DFT results

compound & symmetry & case & theory & average volume per atom [Å^3/atom] & experimental value \\
\hline
AgC5N6H3 & P21/c & +2.4% uniaxial strain along [001] & LDA & 9.7 & unstrained AgC5N6H3 (P21/c): volume = 10.72 Å³/atom (273 K, diffraction) \\
ZrNb2Mn3 & I4/mmm & - & MACE-MPA-0 (machine-learned potential) & 15.0 & - \\
tetragonal In$_{2}$B$_{2}$PSb$_{3}$ & P$\bar{4}$m2 & - & r2SCAN & 23.8 & - \\
monoclinic C$_{4}$H$_{7}$I$_{2}$NS$_{2}$ & Cc & at 5 GPa & PBEsol+D3 & 11.5 & C4H7I2NS2 (Cc) at ambient pressure: volume = 15.58 Å³/atom (293 K, diffraction) \\